Formula, Symmetry, System, Method, Result, experiment
alpha-silver aluminum oxide, -, -, GW (G₀W₀@PBE), calculated band gap 2.59 eV, "band gap = 3.2 eV (3-layer polytype, powder, diffuse reflectance)"
IrRu2NiGe2, P-4m2, -, SevenNet-l3i5 (machine-learned potential), lowest optical phonon at the zone centre (negative if imaginary) 64.79 cm⁻¹, -
NaNiO2, P21/c, "+3% biaxial strain in the (001) plane, other dimensions held", AM05, largest spin moment on one atom 0.701 μB, "unstrained NaNiO2 (monoclinic Jahn-Teller distorted layered structure, C2/m): ordered moment = 1 μB (powder, for Ni, neutron diffraction)"
Al2GaSbAs2, Immm, at 2 GPa, PW91, density of states within about 0.2 eV of the Fermi level 0.383 states/eV per atom, -